According to r2SCAN+D4, GaAl<sub>5</sub>PAs<sub>5</sub> in Cm, #8 (remark: doubtful) has an electron effective mass m* of 0.32 m0.
At the DFT (LDA) level, the ruthenium niobium oxide RuNbO<sub>4</sub> in Cmmm, #65 (uniaxially strained by +1.2% along [100]) shows a length of lattice vector a of 6.522 Å, a b-axis lattice constant of 6.554 Å, a c lattice constant of 3.055 Å, a calculated density of 6.560 g/cc, a mean nearest-neighbour distance of 1.986 Å and a minimum first-shell distance around Ru of 1.983 Å.
According to DFT-r2SCAN, the cobalt palladium telluride CoPdTe<sub>4</sub> in P2/m, #10 (biaxial ε<sub>∥</sub> = -1.6%, (001) plane) has a DOS within ~0.2 eV of E<sub>F</sub> of 0.337 states/eV per atom.
At the DFT-HSE06 level, open-framework Si (Si24) shows a calculated E<sub>g</sub> (direct) of 1.161 eV. Experiment gives it a smallest direct gap of 1.39 eV (powder, optical absorption edge).
At the DFT-PBEsol level, the manganese iron titanium oxide MnFeTi<sub>4</sub>O<sub>8</sub> in F-43m, #216 (biaxial ε<sub>∥</sub> = +2%, (001) plane) shows a calculated energy band gap of 0.00 eV.
At the DFT-PBEsol level, In<sub>4</sub>P<sub>3</sub>As in Amm2, #38 shows a calculated density of 4.995 g/cc, a mean nearest-neighbour distance of 2.556 Å, a length of lattice vector a of 4.195 Å, a b-axis lattice constant of 8.388 Å, a c lattice constant of 11.85 Å and an average distance from the In site to its 4 nearest neighbors of 2.568 Å.
At the DFT-PBEsol level, the manganese zinc telluride MnZnTe<sub>2</sub> in P-4m2, #115 (biaxial ε<sub>∥</sub> = +0.75%, (001) plane) shows an atomic volume of 28.6 Å³/atom.
At the DFT-PBEsol level, Ba<sub>2</sub>ZnTeO<sub>6</sub> in Fm-3m, #225 (biaxial ε<sub>∥</sub> = -1%, (001) plane) (remark: doubtful) shows a harmonic mean of the directional hole effective masses of 1.107 m0.